* TaVRu2 in P4/mmm: WC (remark: doubtful: it includes the strain energy of another functional's geometry) formation energy -0.27 eV per atom
* MgCuAl2 in Cmcm: PBE+D3 formation energy -0.17 eV per atom [expt.: formation enthalpy = -63.3 kJ/mol]
* CdZn5S6 in P3m1: SevenNet-0 (machine-learned potential) formation energy -0.76 eV per atom
* Sn2Pt2S7Se in Cm, sheet, 1 layer: LDA (remark: doubtful: it includes the strain energy of another functional's geometry) formation energy -0.48 eV per atom
* Rb2Ag8Te3Se3 in Pmm2: r²SCAN (remark: doubtful: it includes the strain energy of another functional's geometry) formation energy -0.37 eV per atom
* geikielite (MgTiO3): r2SCAN+rVV10 formation energy -3.30 eV per atom [expt.: formation enthalpy = -1572.6 kJ/mol (geikielite, 298.15 K)]
* GaAlNAs in P3m1: MACE-MPA-0 (machine-learned potential) formation energy -0.48 eV per atom
* MoO3 in Ama2: PBE+D3(BJ) formation energy -1.92 eV per atom [expt.: MoO3 (orthorhombic, Pnma): formation enthalpy = -745 kJ/mol (298 K)]
* V2TaAsS6 in Cm, sheet, 1 layer: PBE+D3(BJ) formation energy -0.72 eV per atom
* chalcopyrite AgGaSe2: MACE-MPA-0 (machine-learned potential) formation energy -0.47 eV per atom [expt.: formation enthalpy = -239.4 kJ/mol, or -0.6203 eV/atom (298 K, EMF)]
* alpha-SnO, sheet, 1 layer: PBE+D3 formation energy -1.12 eV per atom
* W4As3Te2I3 in Pm: PET-OMAD-S (machine-learned potential) (remark: doubtful: it includes the strain energy of another functional's geometry) formation energy 0.15 eV per atom
* PtAu in P-6m2: PBEsol formation energy 0.05 eV per atom
* In4Te3S3 in P1: PBEsol formation energy -0.38 eV per atom
* MgZnGe2O6 in R3: LDA formation energy -2.14 eV per atom
* InGaSeTe in R3m: PET-OMat-S+D3(BJ) (machine-learned potential) formation energy -0.34 eV per atom